First-principles data

compound & symmetry & case & functional & remark & result & measured \\
\hline
fcc Pt & - & - & DFT-PBEsol & - & density of states within about 0.2 eV of the Fermi level 1.784 states/eV per atom; mean Fermi velocity 4.312 10⁵ m/s; Drude plasma energy (mean over directions) 8.883 eV; resistivity times mean free path, ρλ (mean over directions) 3.454 10⁻¹⁶ Ω m² & plasma energy 5.15 eV (Drude fit by eye to infrared optical constants) \\
TiAgAl2 & #123 & - & EAM (force field) & doubtful: it relaxed to a cell whose proportions differ from the given one's by over 8% & volume 17.3 Å³/atom & - \\
half-Heusler ScAuSn & #216 & at p = 0.5 GPa & DFT (r2SCAN) & - & calculated band gap 0.23 eV & - \\
WVC2 & #164 & - & MACE-MPA-0 (machine-learned potential) & - & lowest optical phonon at the zone centre (negative if imaginary) 148.3 cm⁻¹ & - \\
TiWRuC & #187 & - & DFT-PBEsol & - & volume 12.4 Å³/atom & - \\
MgGeN2 & #166 & +3% (0001) biaxial strain & HSE06@PBE & - & calculated smallest direct gap 3.315 eV & MgGeN2 (Pna21): band gap 4.28 eV (film, optical transmittance) \\
ZrVC2 & #123 & - & DFT (r2SCAN) & - & elastic constant C13 116.8 GPa; elastic constant C33 543.6 GPa; elastic constant C44 170.9 GPa; Drude plasma energy (mean over directions) 4.669 eV; Drude plasma energy (in the basal plane) 4.105 eV; Drude plasma energy (along c) 5.631 eV & - \\
half-Heusler MgNiSb & - & - & DFT-PBEsol & - & elastic constant C44 46.98 GPa; Poisson's ratio (Hill average) 0.279; longitudinal speed of sound in a polycrystal 5.019 km/s; transverse speed of sound in a polycrystal 2.779 km/s; elastic Debye temperature 351.0 K & - \\
cubic SrF2 & Fm-3m & -2.4% biaxial strain in the (001) plane & DFT-PBE & - & energy relative to the unstrained cell 8.068 meV/atom; mean in-plane stress, positive in tension -3.238 GPa & - \\
BaAu2 & #191 & - & PBE+D3 & - & density of states within about 0.2 eV of the Fermi level 0.307 states/eV per atom; mean Fermi velocity 7.071 10⁵ m/s & - \\
delafossite CuAlO2 & #166 & at p = 16 GPa & DFT-PBEsol & - & birefringence (extraordinary less ordinary index) -0.414 & - \\
B2 ScCd & Pm-3m & - & DFT-PBEsol & without LO-TO splitting & highest zone-center phonon 178 cm-1 & - \\
ZnCd3Te4 & P-43m & - & r2SCAN0 & doubtful: it includes the strain energy of another functional's geometry & energy of mixing from CdTe and ZnTe in the F-43m structure 7.112 meV/atom & - \\
rock-salt CaSe & #225 & +1% (001) biaxial strain & r2SCAN+rVV10 & - & energy relative to the unstrained cell 2.013 meV/atom; mean in-plane stress, positive in tension 1.286 GPa & - \\
MgHg2Te3 & P3m1 & - & DFT (LDA) & - & elastic constant C44 11.44 GPa; Poisson's ratio (Hill average) 0.361; longitudinal speed of sound in a polycrystal 3.015 km/s; transverse speed of sound in a polycrystal 1.407 km/s; elastic Debye temperature 147.2 K & - \\
NaTaN2 & R-3m & - & DFT-PBEsol & - & calculated smallest direct gap 1.889 eV & - \\
Ca2PBr & #166 & - & SCAN & - & calculated band gap 1.82 eV & - \\
AlTaCN & P3m1 & - & PET-MAD-S 1.6 (machine-learned potential) & - & shear modulus (Hill average) 89.87 GPa; Young's modulus (Hill average) 234.9 GPa; elastic constant C11 330.7 GPa; elastic constant C12 97.17 GPa; elastic constant C13 153.3 GPa; elastic constant C33 374.1 GPa & - \\
half-Heusler LiZnAs & - & - & GW (G₀W₀@PBE) & - & calculated band gap 1.42 eV & band gap 1.51 eV (300 K, optical absorption edge) \\
dolomite CaMgC2O6 & - & -3% (0001) biaxial strain & DFT-PBEsol & - & strain normal to the (0001) plane 3.551 % & - \\
AgRh3 & #221 & - & DFT-PBE & - & transverse speed of sound in a polycrystal 2.656 km/s; elastic Debye temperature 359.1 K & - \\
cubic BAs & - & under uniaxial strain of +1.5% in the [111] direction & PBE+D3(BJ) & - & calculated band gap 1.13 eV & unstrained BAs (cubic (zinc blende), F-43m): band gap 1.82 eV (single crystal, 300 K, UV-visible absorption) \\
hcp Re & P63/mmc & - & PET-OMAD-S (machine-learned potential) & - & bulk modulus 331 GPa & bulk modulus 364.6 GPa (hcp, 298 K) \\
zinc-blende AlP & - & +1.5% shear, axes [001] and [110] & GW (G₀W₀@PBE) & - & calculated smallest direct gap 4.084 eV & unstrained AlP (F-43m): smallest direct gap 3.56 eV (300 K) \\
MoCu2Al & #216 & - & DFT (r2SCAN) & - & density of states within about 0.2 eV of the Fermi level 0.492 states/eV per atom; mean Fermi velocity 4.116 10⁵ m/s; spin polarisation near the Fermi level -9.91 %; largest spin moment on one atom 1.736 μB & - \\
VNbCP & R3m & - & MACE-MPA-0 (machine-learned potential) & - & lowest optical phonon at the zone centre (negative if imaginary) 153.3 cm⁻¹ & - \\
CdSe & #194 & - & DFT (r2SCAN) & - & density 6.805 g/cm³; mean distance to the nearest neighbour 2.858 Å; lattice constant a 4.022 Å; lattice constant c 6.667 Å; shortest distance from Cd to another atom 2.858 Å & CdSe (P63mc): density 5.74 g/cm³ (300 K) \\
scheelite SrWO4 & I41/a & - & DFT-PBEsol & without LO-TO splitting & highest zone-center phonon 912 cm-1 & highest zone-centre phonon 921 cm⁻¹ (room-temperature Raman scattering) \\
L12 ScPt3 & - & - & DFT (r2SCAN) & - & density of states within about 0.2 eV of the Fermi level 0.662 states/eV per atom; mean Fermi velocity 4.043 10⁵ m/s; Drude plasma energy (mean over directions) 4.928 eV; resistivity times mean free path, ρλ (mean over directions) 10.28 10⁻¹⁶ Ω m² & - \\
Nb2AlC MAX phase & P63/mmc & -4.5% biaxial strain in the (10-10) plane, other dimensions held & PET-OMat-S (machine-learned potential) & - & energy relative to the unstrained cell 84.78 meV/atom; mean in-plane stress, positive in tension -22.89 GPa & - \\
antifluorite Rb2S & #225 & under uniaxial strain of +1.5% in the [001] direction & PET-MAD-S 1.6 (machine-learned potential) & - & energy relative to the unstrained cell 0.681 meV/atom; uniaxial stress, positive in tension 0.382 GPa & - \\
ZrNbSi & #156 & - & DFT-PBEsol & doubtful & resistivity at 300 K 24.1 μΩ cm & - \\